{"compound": "tetragonal Fe2WAl", "space_group": "P4/mmm, tetragonal", "method": "r2SCAN", "cell volume per atom [Å³ per atom]": 13.3}
{"compound": "monoclinic V(CO3)2", "space_group": "C2/c, monoclinic", "method": "r2SCAN+U", "cell volume per atom [Å³ per atom]": 12.4}
{"compound": "triclinic Ag2HgAuF8", "space_group": "P-1, triclinic", "method": "r2SCAN", "cell volume per atom [Å³ per atom]": 14.7}
{"compound": "trigonal CuPtAsO6", "space_group": "P-31c, trigonal", "method": "r2SCAN", "cell volume per atom [Å³ per atom]": 10.1}
{"compound": "C15H9BrCrO3", "space_group": "P-1", "method": "r2SCAN+rVV10", "cell volume per atom [Å³ per atom]": 11.2}
{"compound": "tetragonal SrRu2GeAs", "space_group": "I4mm, tetragonal", "method": "r2SCAN", "cell volume per atom [Å³ per atom]": 19.2}
{"compound": "tetragonal Ru3GaGe2", "space_group": "P4/mmm, tetragonal", "method": "r2SCAN", "cell volume per atom [Å³ per atom]": 13.5}
{"compound": "cubic Rb2LiFeCl6", "space_group": "Fm-3m, cubic", "method": "r2SCAN+U", "cell volume per atom [Å³ per atom]": 24.6}
{"compound": "orthorhombic MgRuSn", "space_group": "Fdd2, orthorhombic", "method": "r2SCAN", "cell volume per atom [Å³ per atom]": 17.0}
{"compound": "orthorhombic Rb2CoMnS4", "space_group": "Fddd, orthorhombic", "method": "r2SCAN+rVV10", "cell volume per atom [Å³ per atom]": 25.6}
{"compound": "orthorhombic Rb2AuBr", "space_group": "Cmcm, orthorhombic", "method": "r2SCAN+rVV10", "cell volume per atom [Å³ per atom]": 37.7}
{"compound": "tetragonal ScRuZn2", "space_group": "I4/mmm, tetragonal", "method": "r2SCAN", "cell volume per atom [Å³ per atom]": 14.9}
{"compound": "SrCuP2", "space_group": "Cmcm", "method": "r2SCAN", "cell volume per atom [Å³ per atom]": 18.7}
{"compound": "trigonal La6HgGe2S14", "space_group": "P3, trigonal", "method": "r2SCAN", "cell volume per atom [Å³ per atom]": 24.0}
{"compound": "monoclinic Ca3Zn7Ga4", "space_group": "C2/m, monoclinic", "method": "r2SCAN", "cell volume per atom [Å³ per atom]": 18.3}
{"compound": "trigonal RbGdCu2P2", "space_group": "P-3m1, trigonal", "method": "r2SCAN", "cell volume per atom [Å³ per atom]": 21.2}
{"compound": "LaAg(SO4)2", "space_group": "P-3m1", "method": "r2SCAN", "cell volume per atom [Å³ per atom]": 15.0}
{"compound": "orthorhombic ScCo", "space_group": "Cmcm, orthorhombic", "method": "r2SCAN", "cell volume per atom [Å³ per atom]": 17.1, "experimental value": "ScCo (Pm-3m): volume = 15.55 Å³/atom (diffraction)"}
{"compound": "orthorhombic Ac3GeSe2", "space_group": "Immm, orthorhombic", "method": "r2SCAN+rVV10", "cell volume per atom [Å³ per atom]": 32.6}
{"compound": "trigonal Bi2TeSCl2", "space_group": "P3m1, trigonal", "method": "r2SCAN+rVV10", "cell volume per atom [Å³ per atom]": 30.5}
{"compound": "trigonal TiNbPd", "space_group": "P-3m1, trigonal", "method": "r2SCAN", "cell volume per atom [Å³ per atom]": 16.1}
{"compound": "triclinic C13H10ClFO3S2", "space_group": "P-1, triclinic", "method": "r2SCAN+rVV10", "cell volume per atom [Å³ per atom]": 10.8}
{"compound": "tetragonal HfTiNbRh", "space_group": "P4mm, tetragonal", "method": "r2SCAN", "cell volume per atom [Å³ per atom]": 17.2}
{"compound": "orthorhombic La3SnO6", "space_group": "Cmc21, orthorhombic", "method": "r2SCAN", "cell volume per atom [Å³ per atom]": 16.5}